1. monoclinic ordered Ga0.5Al0.5As0.75Sb0.25 (C2): DD-r²SCANH calculated minimum direct band gap 1.641 eV
2. orthorhombic Ga5AlP4Sb2 (Pmm2): hybrid DFT (HSE06) calculated minimum direct band gap 1.076 eV
3. tetragonal HfSnO4 (I-4m2), +1.6% isotropic strain within the (110) plane: hybrid DFT (HSE06) calculated minimum direct band gap 4.988 eV
4. orthorhombic barium disulfide (Immm): GLLB-SC calculated minimum direct band gap 2.610 eV
5. In3Ga2P4Sb (Cm): r²SCANh calculated minimum direct band gap 1.339 eV
6. CaB2ZrS3O3 (P1): DFT (PBEsol) calculated minimum direct band gap 2.299 eV
7. NaLi2BrI2 (I4/mmm): r²SCAN+D3(BJ) calculated minimum direct band gap 4.970 eV
8. tetragonal nitrogen (P4_2/mnm): PBEsol+D3 calculated minimum direct band gap 6.911 eV [expt.: N2 (Pa-3): optical gap = 8.5 eV (film, 6 K, VUV absorption)]